When SnTiO3 (R-3) is measured, the band gap is 1.82 eV (powder, diffuse reflectance). At the DFT-PBEsol level, ilmenite-type SnTiO3 (R-3) shows a calculated band gap of 1.08 eV. At the DFT (LDA) level, InAuB$_2$C$_2$ (P$\bar{3}$m1) shows a calculated band gap of 0.00 eV. At the DFT-PBE level, barium strontium tin oxide (Ba$_2$SrSn$_3$O$_9$) (P4/mmm) shows a calculated band gap of 0.64 eV. At the HSE06@PBE level, indium aluminum oxide (In$_3$AlO$_6$) (Cm) shows a calculated band gap of 2.86 eV. According to DFT-PBE, TlO$_4$F (F$\bar{4}$3m) has a density of states within about 0.2 eV of the Fermi level of 2.279 states/eV per atom. According to DFT-PBEsol, tungsten oxide (WO$_3$) (Pm$\bar{3}$m) ([110] axis strained uniaxially by -0.5%) (remark: doubtful) has a lowest optical phonon at the zone centre (negative if imaginary) of -297.5 cm⁻¹. At the PBE0@PBE level, Cd3Se2Te (P63mc) shows a calculated smallest direct gap of 1.535 eV. At the DFT-PBEsol level, NdOI (P4/nmm) shows a net moment of 1.00 μB/atom. At the DFT-r2SCAN level, intermetallic ErAuAl (F$\bar{4}$3m) shows a density of states within about 0.2 eV of the Fermi level of 1.242 states/eV per atom, a mean Fermi velocity of 2.291 10⁵ m/s, a spin polarisation near the Fermi level of -26.63 % and a largest spin moment on one atom of 2.903 μB. According to PET-OMat-S (machine-learned potential), ZnSnAs2 (P3m1) has a bulk modulus of 50 GPa. According to GW (G0W0 from PBE), AlGaN2 (P3m1) (-3% biaxial strain in the (11-20) plane, other dimensions held) has a calculated smallest direct gap of 4.792 eV. At the DFT-PBE level, Ga2Al3As4P (R3m) shows a volume of 23.1 Å³/atom. According to DFT (LDA), scandium aluminum oxide (ScAl$_3$O$_6$) (R3) (same cell size and shape as GaAl$_3$O$_6$) has a calculated smallest direct gap of 5.402 eV. According to DFT-PBE, 2H delafossite CuGaO$_2$ has a lowest optical phonon at the zone centre (negative if imaginary) of 50.78 cm⁻¹. Measurements on Ge7Sn (alloy, Fd-3m) find a band gap of 0.46 eV (film, 295 K, photoluminescence peak). At the PBE0 level, Ge7Sn (P3m1) (remark: doubtful: the step to a band edge, which was taken from another method's bands, may not hold here) shows a calculated band gap of 0.00 eV. According to DFT (LDA), rock-salt HfC (Fm$\bar{3}$m) has a volume of 12.0 Å³/atom. At the HSE03 level, strontium calcium titanium oxide (SrCaTi$_2$O$_6$) (P4/mmm) shows a calculated band gap of 3.14 eV. At the MACE-MPA-0+D3(BJ) (machine-learned potential) level, AgLi$_3$H$_8$N$_4$ (I$\bar{4}$) (-3% (001) biaxial strain) shows a volume of 8.3 Å³/atom. According to DFT-HSE06, a freestanding sheet of molybdenum sulfide (MoS$_3$) (under an in-plane biaxial strain of +1%) has a calculated smallest direct gap of 1.394 eV. In experiments on CdAl2Te4 (defect chalcopyrite or defect stannite), the density is 5.1 g/cm³ (298 K). At the DFT-PBE level, cadmium aluminum telluride (CdAl$_2$Te$_4$) (Fd$\bar{3}$m) shows a density of 5.337 g/cm³, a mean distance to the nearest neighbour of 2.832 Å, a lattice constant a of 11.90 Å and a mean distance from the Te site to its 4 nearest neighbours of 2.833 Å. At the DFT-PBEsol level, In3AlSb4 (Pmmm) shows a density of states within about 0.2 eV of the Fermi level of 0.479 states/eV per atom. At the TASK level, indium gallium aluminum arsenide (InGa$_2$AlAs$_4$) (Cm) ([001] axis strained uniaxially by +0.75%) shows a hole mass (harmonic mean over directions) of 0.193 m_e. At the DFT-PBE level, greenockite (CdS) shows a lowest optical phonon at the zone centre (negative if imaginary) of 40.98 cm⁻¹. According to DFT-PBE, InGaNSb (Pmm2) has a volume of 21.8 Å³/atom. According to DFT-HSE06, a freestanding sheet of Ga$_4$TeSe$_2$S (remark: doubtful) has an electron affinity of 3.51 eV. According to rev-vdW-DF2, rock-salt SnSe (Fm-3m) (-0.75% biaxial strain in the (001) plane) has a lowest optical phonon at the zone centre (negative if imaginary) of 21.73 cm⁻¹. According to DFT-PBEsol, MoSi2-type AlAu$_2$ (I4/mmm) has a density of states within about 0.2 eV of the Fermi level of 0.233 states/eV per atom and a mean Fermi velocity of 11.64 10⁵ m/s. Experiment gives CrTaO4 (alloy, P42/mnm) a band gap of 2.82 eV (UV-vis diffuse reflectance). At the DFT-PBEsol level, chromium tantalum oxide (CrTaO$_4$) (I4$_1$md) (AFM stacking of FM (001) layers) shows a calculated smallest direct gap of 0.623 eV. According to MACE-MPA-0 (machine-learned potential), Ta3Nb4P7 (C2/m) has an energy of formation of -0.64 eV/atom. According to PET-MAD-S 1.6 (machine-learned potential), magnesium tin nitride (MgSnN$_2$) (P3m1) has a bulk modulus of 126 GPa. According to DFT-r2SCAN, Be$_2$SnSiN$_4$ (Ama2) (remark: doubtful: it includes the strain energy of another functional's geometry) has an energy relative to the I-4 order of 80.17 meV/atom. At the GFN1-xTB (tight binding) level, In2Ga3AsN4 (P1) (+1.6% uniaxial strain along [001]) shows a volume of 16.0 Å³/atom.